First-principles data

compound  space group  case  functional  remark  result  expt.
As1 Ba1 Ca2 P1  P4mm  (100) plane strained biaxially by +1.6%, remaining dimensions unchanged  PBE  -  total energy per atom referenced to zero strain 3.678 meV atom⁻¹; avg. in-plane stress (+ = tension) 1.017 GPa  -
ordered TiSi0.625Ge0.375  P2/m  uniaxially strained by +1% along [001]  PBEsol  -  atomic volume 15 A^3/atom  -
Mn1 P1 S3  C2/m  (001)-plane biaxial strain: +0.8%  rev-vdW-DF2  -  a 6.042 Å; b 10.48 Å; c-axis length 6.679 Å; density ρ 2.997 g cm⁻³; average distance from each atom to its closest neighbor 2.154 Å; shortest P nearest-neighbour distance 2.048 Å  Mn1 P1 S3 (C2/m): a = 6.077, b = 10.524, c = 6.796 Å (on the paper's own axes)
SiO2  Pna21  +3.6% uniaxial strain along [001], other dimensions held  non-SCC DFTB (tight binding)  -  total energy per atom referenced to zero strain 4.227 meV atom⁻¹; axial stress under uniaxial loading (tensile positive) 2.699 GPa  -
Au1 Cd1 Mg2  Fm-3m  -  PBEsol  -  atomic volume 18 A^3/atom  -
Mg4SnSiO8  P2/m  at 6 GPa  PBE  -  longest Mg–X distance (X = first-shell neighbor) 2.271 Å; volumetric strain -4.494 %  -
LiAgH2  R-3m  -  PBE+D3  -  effective mass of electrons 0.17 m₀  -
In1 Se1  -  nanosheet, isotropic in-plane strain of +1%  PET-OMat-S (machine-learned potential)  -  total energy per atom referenced to zero strain 1.115 meV atom⁻¹; average in-plane stress (tensile positive) 0.303 N/m  -
PdSnSb2  R3m  -  PET-OMat-S (machine-learned potential)  -  elastic stiffness coefficient c44 5.19 GPa; Poisson's ratio (Voigt–Reuss–Hill average) 0.431; polycrystalline longitudinal elastic wave velocity vl 3.109 km/s; speed of sound (shear waves, polycrystal) 1.081 km/s; elastic Debye temperature θD 115.8 K  -
Ge1 Si1 Ti1  C2/m  -  revTPSS  doubtful: the result may have an error that comes from the set-up or the analysis  atomic volume 14 A^3/atom  -
Hg1 S6 Zn5  P3m1  -  Stillinger-Weber (force field)  -  elastic stiffness coefficient c44 21.01 GPa  -
S2 Se2 Ti1 Zr1  -  nanosheet  PBEsol  doubtful  density of states within about 0.2 eV of the Fermi energy 0.132 states/eV per atom  -
Ba4GaTaO8  C2/m  +1.2% uniaxial strain along [100]  MACE-MPA-0 (machine-learned potential)  -  total energy per atom referenced to zero strain 0.893 meV atom⁻¹; axial stress under uniaxial loading (tensile positive) 1.450 GPa  -
wurtzite Si0.5Ge0.5  -  uniaxially strained by -2.4% along [11-20]  PBEsol  -  total energy per atom referenced to zero strain 6.214 meV atom⁻¹; axial stress under uniaxial loading (tensile positive) -3.886 GPa  -
Al2 Cu1 Ni1  P4/mmm  (110)-plane biaxial strain: -4.5%  MACE-MPA-0 (machine-learned potential)  -  lowest zone-center optical phonon frequency (negative if imaginary) 131.1 cm^-1  -
Zr2CO  R-3m  at 7.5 GPa  PBEsol  -  atomic volume 12 A^3/atom  -
ordered Zr0.5Ti0.5O2  C2/m  uniaxially strained by +1.6% along [010]  PBEsol  -  calculated smallest direct gap 3.355 eV  unstrained Zr0.5Ti0.5O2 (alloy, Pbcn): band gap = 3.65 eV (diffuse reflectance at room temperature)
NaLiHg  P-6m2  on the lattice of NaAuHg  SevenNet-0 (machine-learned potential)  -  elastic stiffness coefficient c44 5.71 GPa; Poisson's ratio (Voigt–Reuss–Hill average) 0.307; polycrystalline longitudinal elastic wave velocity vl 2.161 km/s; speed of sound (shear waves, polycrystal) 1.140 km/s; elastic Debye temperature θD 133.0 K  -
Al1 Co1 N2 Ti4  P-6m2  uniaxially strained by -3% along [0001]  r²SCAN  -  a 2.974 Å; c-axis length 12.67 Å; density ρ 5.228 g cm⁻³; average distance from each atom to its closest neighbor 2.216 Å; shortest Ti nearest-neighbour distance 2.069 Å; longest Ti–X distance (X = first-shell neighbor) 2.098 Å  -
C1 Na2 O7 P1 Sn1  P2_1/m  lattice parameters set to Na2SnCAsO7 values  LDA  -  density of states within about 0.4 eV of the Fermi energy 0.170 states/eV per atom  -
ordered MoSe1.5Te0.5  P3m1  (0001)-plane biaxial strain: +1.6%  r²SCAN+rVV10  -  effective mass of electrons 0.68 m₀  -
Al1 In3 N1 Sb3  R3m  -  LDA  -  ΔEf 0.0 eV atom⁻¹  -
Cd2 S3 Zn1  P3m1  -  PBEsol  -  elastic stiffness coefficient c33 115.5 GPa; elastic stiffness coefficient c44 17.77 GPa; Poisson's ratio (Voigt–Reuss–Hill average) 0.356; polycrystalline longitudinal elastic wave velocity vl 4.457 km/s; speed of sound (shear waves, polycrystal) 2.105 km/s; elastic Debye temperature θD 248.4 K  -
ordered Ge0.5Si2.5N4  Pm  uniaxially strained by +1.5% along [010]  PBE0@PBE  -  calculated smallest direct gap 6.227 eV  -
Co3 Fe5  Im-3m  (001) plane strained biaxially by +1.6%, remaining dimensions unchanged  PBEsol  -  average distance from each atom to its closest neighbor 2.453 Å; shortest Fe nearest-neighbour distance 2.453 Å; longest Fe–X distance (X = first-shell neighbor) 2.453 Å  -
ordered Hf0.5Ti0.5Si  P2_1/m  uniaxially strained by +2% along [010]  r²SCAN  -  density of states within about 0.2 eV of the Fermi energy 0.227 states/eV per atom  -
2H-LiNbS2  -  uniaxial ε_[11-20] = -3.6%, ε⊥ = 0  GW (G0W0@PBE)  -  calculated electronic band gap 1.1 eV  -
HfZr3N4  P-6m2  -  WC  -  density of states within about 0.4 eV of the Fermi energy 0.272 states/eV per atom  -
Sn2PbSiO8  C2  -  PBEsol  doubtful: it includes the strain energy of another functional's geometry  ΔEf -1.6 eV atom⁻¹  -
ordered Si0.5Ge2.5N4  Pm  +2.25% shear deformation between [010] and [001]  PBEsol+D3(BJ)  -  calculated electronic band gap 2.1 eV  -
Mo1 Nb1 Si6 Ta1  P222_1  ordered, space group P2221, 0% unlike pairs  LAK  doubtful: it includes the strain energy of another functional's geometry  energy relative to the P2 ordering -7.522 meV atom⁻¹  -
Cl8 I3 Sb1  P-1  uniaxially strained by +1% along [100]  PBE+D3  -  calculated electronic band gap 1.0 eV  -